- Co2GaAl intermetallic (P4/mmm): WC density of states within about 0.2 eV of the Fermi level 0.587 states/eV per atom, mean Fermi velocity 2.471 10⁵ m/s
- MgHfIrIn intermetallic (F-43m): MS0 density of states within about 0.2 eV of the Fermi level 0.414 states/eV per atom, mean Fermi velocity 4.023 10⁵ m/s
- AsLaO3 (R3m): MS2 electron effective mass 1.02 electron masses
- In2Sb2Se5Te (Pm): BEEF-vdW calculated band gap 0.6 eV
- CaF6Ge (R-3), lattice fixed to that of SrGeF6: HSE06 (remark: doubtful) calculated smallest direct gap 8.360 eV
- magnesium zinc oxide MgZn3O4 (Cmmm), uniaxially strained by -0.8% along [100]: rigid-ion Morse (force field) volume 9 Å³ per atom
- rock-salt SeSn, uniaxially strained by -1.5% along [111]: PBEsol volume 26 Å³ per atom; vs experiment: unstrained SeSn (Fm-3m): volume = 27.27 Å³/atom (diffraction)
- Heusler AlRu2Ta (Fm-3m): SOGGA11 density of states within about 0.2 eV of the Fermi level 0.020 states/eV per atom
- InGaAl2Sb4 (P-4m2), at 2 GPa: PBEsol (remark: without LO-TO splitting) highest zone-center phonon 335 cm⁻¹
- strontium calcium bismuth fluoride SrCaBi2F10 (C2): SOGGA electron effective mass 1.41 electron masses
- lithium gallium germanide LiGa2Ge (P4/mmm): r2SCAN elastic constant C33 93.21 GPa, elastic constant C44 15.94 GPa, Drude plasma energy (mean over directions) 9.622 eV, Drude plasma energy (in the basal plane) 9.173 eV, Drude plasma energy (along c) 10.46 eV, resistivity times mean free path, ρλ (mean over directions) 7.750 10⁻¹⁶ Ω m²
- LiAg intermetallic (R-3m): PBEsol density of states within about 0.2 eV of the Fermi level 0.328 states/eV per atom, mean Fermi velocity 10.06 10⁵ m/s, Drude plasma energy (mean over directions) 7.775 eV, Drude plasma energy (in the basal plane) 8.274 eV, Drude plasma energy (along c) 6.667 eV, resistivity times mean free path, ρλ (mean over directions) 8.840 10⁻¹⁶ Ω m²